Computed values

PBE run on RhCu (space group P-6m2, no. 187), (11-20) surface plane, slab thickness = 4.0 Å (remark: doubtful) finished: net spin moment = 0.0 μ_B/atom
PBE run on Fe3Ge (space group Pm-3m), (111) surface, 4.2 Å film finished: net spin moment = 1.7 μ_B/atom
MS2 run on Ge2CrMoTe6, sheet finished: net spin moment = 0.6 μ_B/atom
LDA run on Fe2CoNiB2 (space group Fmm2, no. 42) (remark: doubtful) finished: net spin moment = 0.5 μ_B/atom
LDA run on MnBiInTe4 (space group R3m, no. 160), 2D slab, 2-layer stack finished: net spin moment = 0.7 μ_B/atom
PBE run on L12 PtNi3 (space group Pm-3m) finished: net spin moment = 0.6 μ_B/atom; vs measured: saturation moment per atom = 0.38 μB (Cu3Au type (L1_2), ordered, annealed, ordered; extrapolated to 0 K)
HSE06+D3(BJ) run on Li2VAlO4 (space group Pmmn, no. 59) finished: net spin moment = 0.2 μ_B/atom
PBEsol run on Co3Au (space group Pm-3m, no. 221), (111) surface plane, slab thickness = 4.2 Å finished: net spin moment = 1.4 μ_B/atom
WC run on HfCoIrSi2 (space group Cmme, no. 67) finished: net spin moment = 0.0 μ_B/atom
LDA run on CdFeBr4, sheet finished: net spin moment = 0.7 μ_B/atom
PBEsol run on CoNiCu (space group Imm2, no. 44) finished: net spin moment = 0.8 μ_B/atom
PBE run on Ta2WSi6, (001)-oriented slab, approximately 13 Å in thickness, {0001}-oriented in the parent hexagonal frame, vanadium in place of the outermost tantalum finished: net spin moment = 0.1 μ_B/atom
PBE run on NiFe (space group P2/m, no. 10) finished: net spin moment = 1.6 μ_B/atom; vs measured: NiFe (alloy, Fm-3m): saturation moment per atom = 1.64 μB (magnetic induction)
r2SCAN run on Cs4MnCoS4 (space group I222, no. 23) finished: net spin moment = 0.8 μ_B/atom
PBE run on Hf2Au, (001)-oriented slab, thickness ≈ 12 Å, Mn substituted for the outermost Hf finished: net spin moment = 1.5 μ_B/atom
r2SCAN run on Zr2VCoH6 (space group Amm2, no. 38), (010) surface plane, slab thickness = 3.6 Å finished: net spin moment = 0.2 μ_B/atom
vdW-DF run on CrNbS2Se2 (space group P2/m), sheet, 2 layers finished: net spin moment = 0.4 μ_B/atom
PBEsol run on CrTaO4 (space group Cmmm, no. 65), (010) surface plane, slab thickness = 13.1 Å finished: net spin moment = 0.5 μ_B/atom
PBE run on Mn2HgS3 (space group Imm2), (100) surface, 6.1 Å film finished: net spin moment = 1.6 μ_B/atom
r2SCAN+rVV10 run on ZrMn2 Laves phase, (10-10) surface plane, slab thickness = 4.2 Å finished: net spin moment = 1.7 μ_B/atom
PBE0 run on Ag2CeYSe4 (space group C2/m, no. 12), (100) surface plane, slab thickness = 12.3 Å finished: net spin moment = 0.1 μ_B/atom
PBE run on TaN, (10-10) film, about 8 Å thick, with V for the outermost Ta finished: net spin moment = 0.2 μ_B/atom
PBEsol run on lacunar spinel V4GaS8 (space group F-43m, no. 216), (001) surface plane, slab thickness = 4.8 Å finished: net spin moment = 0.2 μ_B/atom
LDA run on CoFe (space group R-3m, no. 166), (11-20) surface plane, slab thickness = 5.1 Å finished: net spin moment = 2.2 μ_B/atom
optB86b-vdW run on Cu2Sb-type MnAlGe (space group P4/nmm, no. 129), (100) surface plane, slab thickness = 5.8 Å finished: net spin moment = 0.7 μ_B/atom
PBEsol run on FeNi3I4Br4, 2D slab finished: net spin moment = 0.8 μ_B/atom
r2SCAN run on TaVSn2S6TeSe (space group P3m1, no. 156) finished: net spin moment = 0.1 μ_B/atom
HSE03 run on TiVO4 (space group Cm) finished: net spin moment = 0.2 μ_B/atom
PBE run on AlCo (space group P-6m2), (11-20) surface, 4.1 Å film finished: net spin moment = 0.4 μ_B/atom
LDA run on Cs2MoTlF6 (space group Fm-3m, no. 225), (110) surface plane, slab thickness = 10.1 Å finished: net spin moment = 0.3 μ_B/atom
PBE run on Fe2CoPd (space group P4/mmm, no. 123) finished: net spin moment = 1.9 μ_B/atom
PBEsol run on MnSb (space group P63/mmc), (10-10) surface, 6.9 Å film finished: net spin moment = 1.7 μ_B/atom